First-principles data

Task: estimate the HSE result for Fe₅Co₆Al in Immm.
Answer: calculated E_gap 0.0 eV

Q: What does B1WC give for Sc₅CuS₈ in F4̄3m?
A: The calculated E_gap is 2.1 eV.

Task: estimate the HISS result for Zr₂Ni₄ZnAl(101̄0) in P3̄m1 (film 3.5 angstroms in thickness).
Answer: calculated E_gap 0.0 eV

Q: What does GGA-PBEsol give for MgZr(101) in P4/nmm (film 8.7 angstroms in thickness)?
A: The calculated E_gap is 0.0 eV.

Task: estimate the HSE result for ScCoC₂ in P4/nmm.
Answer: calculated E_gap 0.0 eV

Task: estimate the HISS result for PdNiCu₂(101̄0) in R3̄m (film 6.0 angstroms in thickness).
Answer: calculated E_gap 0.0 eV

Q: What does r²SCAN+D3(BJ) give for Hf₂PSe₂ in C2/m?
A: The calculated E_gap is 0.0 eV.

Q: What does HSE give for TaVWSi₆(010) in Fmm2 (film 7.9 angstroms in thickness)?
A: The calculated E_gap is 0.0 eV.

Q: What does LDA give for a (110)-cut slab of AuZn₂Ga (ca. 7 Å thick)?
A: The calculated E_gap is 0.0 eV.

Task: estimate the GGA-PBEsol result for Fr₂Pd₃Te₄(110) in Fmmm (film 8.9 angstroms in thickness).
Answer: calculated E_gap 0.0 eV

Task: estimate the HSE12s result for the (10-10) surface of Ba5Ca in P-62m (12.8 Å film).
Answer: calculated E_gap 0.0 eV

Task: estimate the PBEsol0 result for Be2SnSiSb2As2 in P1.
Answer: calculated E_gap 1.3 eV

Task: estimate the HSE result for the (010) surface of PtAu4Ag in Cmc21 (14.8 Å film).
Answer: calculated E_gap 0.0 eV

Task: estimate the r²SCAN result for Hf₅ZrIr₄Cu₂ in C2/m.
Answer: calculated E_gap 0.0 eV

Task: estimate the HSE result for NdCoSb₂ in P4/nmm.
Answer: calculated E_gap 0.0 eV

Q: What does HSE give for CaIn₃Bi₂(001) in C2/c (film 13.2 angstroms in thickness)?
A: The calculated E_gap is 0.0 eV.

Q: What does HSE give for LaNiGa3 in I-4m2?
A: The calculated E_gap is 0.0 eV.

Q: What does HSE give for Nb₅Co₆Pt in Immm?
A: The calculated E_gap is 0.0 eV.

Task: estimate the HSE06+D3 result for a sheet of α-MgCl2 in R-3m (4 layers).
Answer: calculated E_gap 7.2 eV
As measured, bulk MgCl2 (R-3m) has a band gap of 7.5 eV (estimated from Cl K X-ray emission and absorption spectra).

Q: What does PBEsol+SOC give for IrCo7Ni2 in C2/m?
A: The calculated E_gap is 0.0 eV.

Q: What does GGA-PBEsol give for TaV₄Ni in Cmmm?
A: The calculated E_gap is 0.0 eV.

Q: What does HSE give for TaGaOBr₄ in P1?
A: The calculated E_gap is 1.9 eV.

Q: What does HSE give for monoclinic CsSnCl₃?
A: The calculated E_gap is 3.3 eV.
Measurements on it find an optical gap of 3.33 eV (at room temperature, by UV-visible absorption spectroscopy, on a powder).

Task: estimate the HSE result for the (010) surface of CuPtSb in Cmce (12.0 Å film).
Answer: calculated E_gap 0.0 eV

Task: estimate the HSE result for Nb₄CrN₅(001) in I4/m (film 8.6 angstroms in thickness).
Answer: calculated E_gap 0.0 eV

Task: estimate the HISS result for In₄GeS₃(100) in Pmmn (film 5.5 angstroms in thickness).
Answer: calculated E_gap 1.2 eV

Task: estimate the HSE result for DyRh₂Si₂ in I4/mmm.
Answer: calculated E_gap 0.0 eV

Q: What does HSE06+D3(BJ) give for WReTe₄ in P1̄?
A: The calculated E_gap is 0.0 eV.

Q: What does LDA give for AlGa₃Te₃Se in Cm?
A: The calculated E_gap is 0.5 eV.

Task: estimate the vdW-DF-cx result for a (111) film of Ti3Ga (about 9 Å thick, with Al for the outermost Ga).
Answer: calculated E_gap 0.0 eV

Q: What does r²SCAN give for a (010)-cut slab of ScBiS₂ (t_film ≈ 7 Å, surface ∥ parent {11-20}_hex)?
A: The calculated E_gap is 0.2 eV.

Task: estimate the vdW-DF result for SrZn₂Al₅(100) in Immm (film 10.4 angstroms in thickness).
Answer: calculated E_gap 0.0 eV